Simulation summary

Calculations on the (100) surface plane of GeSiO₄ in Cmmm (9.2 Å film) with PBE0@PBE yield an EA of 4.2 eV.
Calculations on LaRu₃C₂ in P6/mmm with PBE yield a lattice parameter along the a axis of 5.563 Å and a lattice parameter c of 2.915 Å.
Calculations on the (001) surface plane of CaZnF₄ in I4₁/a (11.0 Å film) with LDA yield an EA of 3.8 eV.
Calculations on the (10-10) surface plane of yuanjiangite (AuSn) (7.6 Å film) with PBE yield an electron work function of 4.2 eV.
With PBE, we obtain for Ag3NbTe2S2 in Cmm2 a cell volume per atom of 31 Å³/atom.
Calculations on WC in Cmcm with PBEsol yield a ΔE_f of 0.3 eV/atom. Experimentally, WC (P-6m2) has a formation enthalpy of -41 kJ/mol (298 K).
Calculations on the (101) surface plane of L10 FePt in P4/mmm (8.7 Å film) with MEAM (force field) yield a γ_surf of 2.3 J/m2.
With PBE, we obtain for the (11-20) surface of B2NP in R3m (8.7 Å film) an ionization potential of 4.8 eV.
With PBEsol, we obtain for YScN₂ in C2/m a lowest zone-centre optic mode frequency (negative when imaginary) of 101.0 cm^-1.
Calculations on a sheet of β-GaSe in P63/mmc (1 layer) with r²SCAN+D3(BJ) yield an average nearest-neighbor distance ⟨d_NN⟩ of 2.446 Å, a height difference Δz between the highest and lowest atoms of 4.755 Å and a lattice parameter along the a axis of 3.752 Å.
Calculations on ZrSnS₂Se₂ in Pm with PET-OMAD-S+D3(BJ) (machine-learned potential) yield a Hill shear modulus of 24.34 GPa, an isotropic Young's modulus in the Voigt–Reuss–Hill (VRH) scheme of 61.41 GPa and a Poisson's ratio from the Hill-averaged bulk and shear moduli of 0.262.
Calculations on Sn substituting for Ga (site 1 of 3) in GaBN2 in P3m1 (1 in 12) with r2SCAN yield a net spin magnetisation per cell of 1 μ_B and a largest single-site spin moment (m_max) of 0.222 μ_B.
With RPBE, we obtain for a (10-10) film of TiS (about 8 Å thick, with Te for the outermost S) an electron work function of 3.9 eV.
Calculations on a two-dimensional (2D) nanosheet of GeSb₂Se₂Te₂ in R3m (2 layers) with rev-vdW-DF2 (remark: doubtful) yield an EA of 4.9 eV.
With PBE, we obtain for boron on the silicon site (B_Si) in SiC in I-4m2 (under +1% of biaxial strain in the (001) plane, 6.25% B) a lattice parameter along the a axis of 3.133 Å, a lattice parameter c of 4.298 Å, a ⟨d_NN⟩ (dopant site, 4-fold coordination) of 1.767 Å and a change in cell volume per atom of -1.346 %.
Calculations on a two-dimensional (2D) nanosheet of GeSb₂Te₄ in R3m (1 layer) with rVV10 (remark: doubtful) yield an EA of 5.0 eV.
With PBEsol, we obtain for YNbO₄ in P2/c a computed direct band gap of 3.715 eV. Experimentally, YNbO4 (C2/c) has a band gap of 4.4 eV (transmittance).
With PBEsol, we obtain for the (0001) surface plane of hexagonal La₂O₃ in P-3m1 (18.1 Å film) a γ_surf of 0.8 J/m2.
With PBE+D3(BJ), we obtain for bismuth on the cadmium site (Bi_Cd) (site 3 of 3) in Cd₃Hg₂Te₅ in Cm (1 in 9) (remark: doubtful) a net spin magnetisation per cell of 0.004 μ_B and a largest single-site spin moment (m_max) of 0.001 μ_B.
Calculations on selenium on the arsenic site (Se_As) (3-fold site) in AlB₃P₂As₂ in R3m (1 in 8) with LDA yield a lattice parameter along the a axis of 3.408 Å, a lattice parameter c of 34.27 Å, a ⟨d_NN⟩ (dopant site, 3-fold coordination) of 2.158 Å and a change in cell volume per atom of 0.284 %.
Calculations on lead on the yttrium site (Pb_Y) in ScYAlN₃ in P3m1 (1 in 4) with LDA yield a lattice parameter along the a axis of 3.146 Å, a lattice parameter c of 7.750 Å, a ⟨d_NN⟩ (dopant site, 6-fold coordination) of 2.404 Å and a change in cell volume per atom of 0.578 %.
Calculations on the (110) surface plane of thortveitite-type Y₂Si₂O₇ (5.4 Å film) with PBE yield a computed band gap E_g of 3.7 eV.
Calculations on the (001) surface of Ta2NbGe6 in C222 (6.7 Å film) with PBEsol yield a density of states at the Fermi level of 1.042 states/eV per atom.
Calculations on ZrSiC2 in P63mc with MACE-MPA-0 (machine-learned potential) yield a Hill shear modulus of 34.40 GPa, an isotropic Young's modulus in the Voigt–Reuss–Hill (VRH) scheme of 95.71 GPa, a C11 of 202.7 GPa, a C12 of 119.8 GPa, a C13 of 113.5 GPa and a C33 of 221.2 GPa.